Task: estimate the r2SCAN+U result for orthorhombic RbFeCl₄ [Cmcm].
Answer: volume 28.0 Å³/atom
When RbFeCl4 (Pnma) is measured, the volume is 31.08 Å³/atom (293 K, diffraction).

Task: estimate the r²SCAN result for triclinic K₃Fe₂Ge₂S₈ [P1̄].
Answer: volume 25.5 Å³/atom

Task: estimate the GGA-PBE result for monoclinic Ta₄B₂O₁₃ [C2].
Answer: volume 14.7 Å³/atom

Task: estimate the HSE06 result for β-Li₃N.
Answer: volume 8.3 Å³/atom
Measurements on Li3N (P6/mmm) find a volume of 11.36 Å³/atom (diffraction).